According to PBE0, ordered CaBr0.5Cl3.5 (No. 1) has a calculated VBM–CBM gap of 4.3 eV.
According to sX-LDA, GaAuSe2 (No. 1) has a calculated VBM–CBM gap of 1.1 eV.
According to HSE06, AlZnTa4N2 (No. 187) (on the lattice of V4ZnAlN2) has a calculated VBM–CBM gap of 0.0 eV.
At the LDA level, MoNbN (No. 129) (+2% biaxial strain in the (001) plane, other dimensions held) shows a calculated VBM–CBM gap of 0.0 eV.
At the rVV10 level, Mo2TiSe6 (C2/m) shows a calculated VBM–CBM gap of 0.0 eV.
According to r2SCANh, ordered Sc0.2Al0.8N (No. 119) (-1.5% uniaxial strain along [100]) has a calculated VBM–CBM gap of 3.7 eV. When Sc0.2Al0.8N (wurtzite, P63mc) is measured, the band gap is 5.4 eV (film, optical absorption).
At the r2SCAN level, Mo2Nb3TiC3 (No. 156) shows a calculated VBM–CBM gap of 0.0 eV.
According to HSE06, ordered Cs0.25Rb0.5K0.25H (No. 123) (-1.5% biaxial strain in the (001) plane) has a calculated VBM–CBM gap of 3.2 eV.
According to HSE12s, Na2TlPSe4 (I-42m) (at 6 GPa) has a calculated VBM–CBM gap of 2.6 eV.
According to PBEsol, Cu2NiSc3 (No. 65) (+1.5% biaxial strain in the (001) plane) has a calculated VBM–CBM gap of 0.0 eV.
At the HSE12s level, AlW2C (No. 194) (-0.75% biaxial strain in the (10-10) plane) shows a calculated VBM–CBM gap of 0.0 eV.
At the mTASK level, LiNaTe (No. 216) shows a calculated VBM–CBM gap of 5.1 eV.
At the RS-DDH level, wurtzite cadmium selenide (No. 186) shows a calculated VBM–CBM gap of 1.7 eV. Measurements on CdSe (P63mc) find a band gap of 1.75 eV (n-type).
According to HISS, Sn2CdPbSe4 (No. 10) (-0.75% uniaxial strain along [100]) has a calculated VBM–CBM gap of 0.0 eV.
At the HSE06 level, SrC2 (C2/m) shows a calculated VBM–CBM gap of 3.7 eV.
According to HSE06, BiPb2Sr (No. 123) has a calculated VBM–CBM gap of 0.0 eV.
At the LDA level, sodium zinc arsenate (No. 82) (remark: doubtful: it relaxed to a cell whose proportions differ from the given one's by over 8%) shows a calculated VBM–CBM gap of 2.9 eV.
At the HISS level, Na2CaMgAs2 (P-4m2) shows a calculated VBM–CBM gap of 2.0 eV.
At the PBEsol level, zinc-blende beryllium selenide (No. 216) (at 10 GPa) shows a calculated VBM–CBM gap of 2.2 eV. When BeSe (F-43m) at ambient pressure is measured, the band gap is 4.2 eV.
According to PBEsol, ordered Sr0.25Ca0.75S (No. 123) (-1.5% uniaxial strain along [110]) has a calculated VBM–CBM gap of 2.1 eV.
At the HSE06 level, aluminum nitride (No. 216) (-0.75% uniaxial strain along [111]) shows a calculated VBM–CBM gap of 4.6 eV. Experiment gives unstrained AlN (zincblende, F-43m) a band gap of 5.4 eV (indirect).
According to r2SCAN+SOC, Ag4HfSc (No. 123) has a calculated VBM–CBM gap of 0.0 eV.
At the HSE06 level, Lu2N (No. 166) shows a calculated VBM–CBM gap of 0.0 eV.
According to HSE06, ZnLi3 (No. 225) has a calculated VBM–CBM gap of 0.0 eV.